First-principles data

SCAN run on hcp Ho in P63/mmc (remark: 4f moments left out) finished: spin magnetic moment of Ho = 0.12 μB [experimental value: ordered moment = 9.5 μB (hexagonal, for Ho, neutron diffraction)]
r²SCAN+D4 run on Na2Ga2GeS6 in Fdd2 finished: formation energy = -0.97 eV atom⁻¹
r²SCANh run on ZnIn2Te4 (zinc indium telluride) in I-4, geometry: r2SCAN-rVV10 finished: computed lowest direct bandgap = 1.87 eV [experimental value: smallest direct gap = 1.87 eV (reflectivity)]
DFT (LDA) run on stannite-type copper cobalt tin sulfide (remark: in its own antiferromagnetic order) finished: magnetic moment = 0.00 μ_B/atom
DFT (r2SCAN) run on PbBi2S4 in Pnma finished: bulk modulus = 34 GPa [experimental value: bulk modulus = 43.9 GPa (galenobismutite, single crystal, single-crystal X-ray diffraction)]
r²SCAN0 run on beta-dimolybdenum nitride finished: formation energy = -0.24 eV atom⁻¹ [experimental value: formation enthalpy = -69.61 kJ/mol, or -0.2405 eV/atom (powder, 298 K, combustion calorimetry)]
vdW-DF-cx run on B33 ZrNi finished: longitudinal sound velocity = 5.15 km/s, v_T = 2.26 km/s, Debye temp. = 294 K [experimental value: Debye temperature = 270 K (CrB type)]
DFT (PBEsol) run on Cs3Sb2Br9 in P-3m1 finished: formation energy = -1.19 eV atom⁻¹
r²SCAN+D3 run on Fe3Al2Si3O12 in Ia-3d (remark: D3 may have made this false) finished: magnetic moment = 0.20 μ_B/atom
PET-OMAD, Reuss's bound at 300 K, on a structure that the potential relaxed and DFT didn't run on rock-salt sodium fluoride finished: bulk modulus = 41 GPa [experimental value: bulk modulus = 46.5 GPa (rocksalt, 293 K)]
DFT (r2SCAN) run on Heusler Ru2MnSi finished: unit-cell edge length a = 5.882 Å [experimental value: a = 5.887 Å (powder)]
r²SCANh run on LaOBr in P4/nmm finished: computed bandgap = 5.17 eV [experimental value: optical gap = 5.35 eV (powder, diffuse reflectance edge)]
PBE0 run on marcasite FeTe2 in Pnnm, on the r2SCAN structure finished: computed bandgap = 1.73 eV [experimental value: band gap = 0.92 eV (thermal gap)]
vdW-DF2 run on Tl2BiP2S7 in C2/c finished: unit-cell edge length a = 24.111 Å, b = 6.958 Å, cell parameter along the c axis = 19.341 Å, crystallographic angle β = 120.49 degrees
r²SCAN-L run on ZrS3 in P21/m finished: formation energy = -1.38 eV atom⁻¹ [experimental value: formation enthalpy = -619.8 kJ/mol (powder, assessed value from Chemical Thermodynamics of Zirconium)]
rVV10 run on YB6 (yttrium hexaboride) in Pm-3m finished: elastic constant C33 = 453 GPa, elastic constant C44 = 34.3 GPa, elastic constant C66 = 34.3 GPa
hybrid DFT (HSE06) run on LaAgSb2 in P4/nmm finished: unit-cell edge length a = 4.387 Å, cell parameter along the c axis = 11.038 Å [experimental value: a = 4.391, c = 10.848 Å (tetragonal ZrCuSi2-type, powder XRD)]
BLYP run on SbSBr in Pnma (remark: it relaxed far from the starting structure) finished: formation energy = -0.43 eV atom⁻¹
rev-vdW-DF2 run on cubic CaTiO3 in Pm-3m finished: unit-cell edge length a = 3.859 Å [experimental value: a = 3.897 Å (cubic perovskite, high-temperature phase, above about 1400 C)]
MS2 run on hcp rhenium in P6_3/mmc finished: volume per atom = 14.5 Å^3/atom [experimental value: volume = 14.71 Å³/atom (diffraction)]
hybrid DFT (HSE06) run on zinc-blende silicon carbide finished: formation energy = -0.28 eV atom⁻¹ [experimental value: formation enthalpy = -65.3 kJ/mol (β, cubic, 298 K)]
r²SCAN+D3 run on tetragonal CsPb2Br5 finished: formation energy = -1.35 eV atom⁻¹
r²SCAN+U, with HSE06's ε∞ run on perovskite erbium orthoferrite finished: static ε_r = 23.5
r²SCANh run on K2CuGa3Se6 in C2/c finished: unit-cell edge length a = 11.037 Å, b = 11.070 Å, cell parameter along the c axis = 20.817 Å, crystallographic angle β = 97.68 degrees